- rhombohedral RbInO2 (space group No. 160): PET-OMAD-S+D3(BJ) (machine-learned potential) atomic volume 15 A^3/atom
- cubic HfAuLi2 (space group No. 216): vdW-DF3-opt2 atomic volume 16 A^3/atom
- hexagonal tungsten(IV) selenide (space group No. 186): optB88-vdW atomic volume 21 A^3/atom [expt.: WSe2 (P63/mmc): volume 20.15 Å³/atom (diffraction)]
- tetragonal rutile tin(IV) oxide: optB88-vdW atomic volume 13 A^3/atom [expt.: volume 11.97 Å³/atom (diffraction)]
- monoclinic Ta4ZrNb (space group No. 10): DFT (r2SCAN) atomic volume 19 A^3/atom
- hexagonal LiMgP (space group No. 186): WC atomic volume 18 A^3/atom
- N4IBr3Cl4 (space group P-1): PET-OMat-S+D3(BJ) (machine-learned potential) atomic volume 29 A^3/atom
- MgCdInBi (space group Pmmm), -0.8% uniaxial strain along [001]: mBEEF atomic volume 25 A^3/atom
- KSrP (space group R-3m): DFT (r2SCAN) atomic volume 34 A^3/atom
- rhombohedral LuGaAl2O6 (space group No. 160): r2SCAN+D3(BJ) atomic volume 10 A^3/atom
- triclinic ordered SrSe1.5S1.5 (space group No. 1): DFT (PBEsol) atomic volume 25 A^3/atom
- ScPdAg4 (space group F-43m): MACE-MPA-0 (machine-learned potential) atomic volume 19 A^3/atom
- hexagonal TaVCN (space group No. 186): DFT (r2SCAN) atomic volume 10 A^3/atom
- orthorhombic Ba2Cu3Ga (space group No. 25): hybrid DFT (HSE06) atomic volume 26 A^3/atom
- rhombohedral ScAlPAs (space group No. 160): DFT (PBEsol) atomic volume 24 A^3/atom
- CaLaPt4 (space group C2/m): vdW-DF2 atomic volume 24 A^3/atom